Simulation summary

According to DFT-r2SCAN, CuZrTiS4 (Imma) has a magnitude of e²qQ/h at the Zr site of 5.85 MHz, a highest NQR transition frequency for Zr of 1.71 MHz, a Ti-site V_zz of 1.14 ×10²¹ V/m², a Ti quadrupolar asymmetry parameter η_Q of 0.03, a magnitude of e²qQ/h at the Ti site of 6.78 MHz and a highest NQR transition frequency for Ti of 1.45 MHz. According to DFT-r2SCAN, AgPtMg2 (Pmmm) has a lightness (L*) of 87, a colour parameter a* of 3, a CIELAB b* of 4 and a C* of 5. According to r2SCAN+rVV10, NpBa2Tl3Te6 (C2/m) has a number of 5f electrons per neptunium atom in filled states of 4.0, an occupied Np 5f band centre relative to E_F of -0.93 eV, a number of 5s electrons per tellurium atom in filled states of 1.7, an occupied Te 5s band centre relative to E_F of -9.98 eV, a number of 5p electrons per tellurium atom in filled states of 4.6 and an occupied Te 5p band centre relative to E_F of -1.45 eV. Measurements on KSbP2Se6 (P21) find a volume of 27.52 Å³/atom (diffraction). According to r2SCAN+rVV10, KSbP2Se6 (P21) has a volume of 27.4 A^3/atom. At the DFT-r2SCAN level, SnFe5 (P-3m1) shows an elastic constant C11 of 268 GPa, an elastic constant C12 of 116 GPa, an elastic constant C13 of 71.1 GPa, an elastic constant C33 of 276 GPa, an elastic constant C44 of 51.9 GPa and an elastic constant C14 of -43.2 GPa. According to r2SCAN+U, Co2AsO5H (Pnnm) has an energy offset ΔE to the next same-spin valence band of 0.21 eV. At the DFT-r2SCAN level, Pd2YGe2 (P4/nmm) shows a hyperbolic spectral bandwidth Δ(ħω) of 0.00 eV and an average interband ε₂ between 800 and 2500 nm of 30. According to DFT-r2SCAN, Ag4CuPd5 (P4/mmm) has a number of 4d electrons per palladium atom in filled states of 9.5, an occupied Pd 4d band centre relative to E_F of -2.10 eV, a number of 3d electrons per copper atom in filled states of 9.8, an occupied Cu 3d band centre relative to E_F of -2.12 eV, a number of 4d electrons per silver atom in filled states of 9.8 and an occupied Ag 4d band centre relative to E_F of -4.33 eV. At the DFT-r2SCAN level, Pt12Ni3V (P4/mmm) shows an average Bader volume of V of 8.9 Å3, an average Bader volume of Ni of 9.9 Å3 and an average Bader volume of Pt of 16.0 Å3. According to DFT-r2SCAN, Ga3In3AuGe2 (P-62m) has a ΔE_f of 0.04 eV per atom. According to DFT-r2SCAN, Sn3Ir2CoSc3 (P-62m) has a magnitude of e²qQ/h at the Co site of 135 MHz, a highest NQR transition frequency for Co of 28.9 MHz, a Sn-site V_zz of 13.6 ×10²¹ V/m² and a Sn quadrupolar asymmetry parameter η_Q of 0.33. At the r2SCAN+rVV10 level, NbLi2Cs2Te4 (C222) shows a μ_0M_s of 0.036 T and a spin polarization at the Fermi level of 100 %.